BiRbS2 in #166; DFT (LDA); atomic volume 27 A^3/atom
NiCoMo2 in #47; SevenNet-0 (machine-learned potential); formation energy 0.0 eV/atom
Ti3ScN4 in #221; PET-OMAD-S (machine-learned potential); G_Hill 180.1 GPa; Hill Young's modulus EH 433.7 GPa; highest phonon frequency at q = 0 for the cell used in the calculation 652.5 1/cm; formation energy referenced to the Fm-3m phases of TiN and ScN 15.60 meV atom⁻¹; Voigt-Reuss-Hill Poisson ratio ν_VRH 0.204; polycrystalline longitudinal elastic wave velocity vl 9.598 km/s
AlInN2 in #166, +3.38% [1-100]/[0001] shear strain; SCAN; ΔE vs. the undeformed cell 4.592 meV atom⁻¹; shear component of the stress tensor 4.327 GPa
In2AgLiTe4 in #82; PET-OMAD-S (machine-learned potential); formation energy -0.4 eV/atom
zinc-blende CdS in F-43m, -1.2% biaxial strain in the (001) plane; DFT-PBEsol; atomic volume 25 A^3/atom [experimental value: unstrained CdS (F-43m): volume 24.81 Å³/atom (diffraction)]
RuCu2Al3 in P4/mmm; DFT (LDA); electronic density of states near the Fermi level (within about 0.2 eV) 0.204 states/eV per atom
LiKTe in #129; PET-OMAD-S (machine-learned potential); G_Hill 12.13 GPa; Hill Young's modulus EH 30.15 GPa; elastic stiffness constant C11 38.81 GPa; elastic stiffness constant C12 7.94 GPa; elastic stiffness constant C13 13.34 GPa; elastic stiffness constant C33 29.28 GPa
AlB2N2P in #119; PET-MAD-S 1.6 (machine-learned potential); elastic stiffness constant C44 189.8 GPa; Voigt-Reuss-Hill Poisson ratio ν_VRH 0.192; empirical Vickers hardness estimate 24.20 GPa; polycrystalline longitudinal elastic wave velocity vl 11.52 km/s; polycrystalline shear wave velocity 7.108 km/s; elastic Debye temperature θD 1107 K
cubic BAs in F-43m, +1.5% biaxial strain in the (001) plane; PET-OMat-S (machine-learned potential); directionally averaged lattice thermal conductivity κL at 300 K 961.8 W/mK; basal-plane (⊥ c) lattice thermal conductivity at T = 300 K 972.5 W/mK; κL along the c axis at 300 K 940.4 W/mK; average κL at 300 K (isotopically pure) 1083 W/mK [experimental value: unstrained BAs (F-43m): thermal conductivity 2400 W/(m K) (295 K, nanosecond TDTR with no transducer), thermal conductivity 1320 W/(m K) (295 K); unstrained BAs (zincblende, F-43m): thermal conductivity 1200 W/(m K) (single crystal, two-step CVT growth)]
zinc-blende ZnS, under uniaxial strain of +1.5% in the [001] direction; GW (G₀W₀@PBE); calculated band gap 3.3 eV [experimental value: ZnS (sphalerite, F-43m): band gap 3.8 eV (p-type)]
rock-salt ScS in #225, +2% biaxial strain parallel to (111); RPBE; electronic density of states near the Fermi level (within about 0.2 eV) 0.572 states/eV per atom; ⟨vF⟩ 6.694 10⁵ m/s; direction-averaged Drude plasma frequency 6.174 eV; Drude plasma frequency for light polarized in the basal plane 6.164 eV; Drude plasma energy ħω_p along the c axis 6.196 eV; direction-averaged resistivity scaling figure of merit (ρ0λ) 9.179 10⁻¹⁶ Ω m²
rock-salt NaBr in #225; GW (G₀W₀@PBE); calculated band gap 6.8 eV [experimental value: band gap 7.1 eV]
B3 AlP, +0.8% biaxial strain parallel to (110); DFT (LDA); atomic volume 20 A^3/atom
half-Heusler PdScSb, under an applied pressure of 3 GPa; DFT (LDA); atomic volume 20 A^3/atom
zinc-blende InP in F-43m, +1% biaxial strain in the (111) plane; DFT (LDA); electron effective mass 0.03 mₑ [experimental value: unstrained InP (F-43m): electron mass 0.077 m_e (at Γ)]
Al3GaN4 in #121, -4.5% biaxial strain parallel to (100); HSE06@PBE; calculated smallest direct gap 4.423 eV [experimental value: Al0.75Ga0.25N (alloy, wurtzite, P63mc): band gap 5.25 eV (film, 300 K, deep-UV photoluminescence)]
NaNCO in R3m, +1.5% biaxial strain in the (0001) plane, other dimensions held; DFT-PBEsol; electron effective mass 0.65 mₑ
rock-salt ScSb in Fm-3m; DFT-PBEsol; B0 72 GPa [experimental value: bulk modulus 58 GPa]
Li4HI3 in #221; vdW-DF-cx; atomic volume 25 A^3/atom
VTaC2 in #187; DFT-PBEsol; formation energy -0.2 eV/atom
VTaN2 in #187; MACE-MPA-0 (machine-learned potential); elastic stiffness constant C44 57.00 GPa; Voigt-Reuss-Hill Poisson ratio ν_VRH 0.320; polycrystalline longitudinal elastic wave velocity vl 6.038 km/s; polycrystalline shear wave velocity 3.109 km/s; elastic Debye temperature θD 482.1 K
AlTi3 in #194, under an applied pressure of 4.5 GPa; DFT-PBEsol; relative volume change -3.389 %
HfRuNiSi2 in I-4m2; DFT-r2SCAN; electronic density of states near the Fermi level (within about 0.2 eV) 0.414 states/eV per atom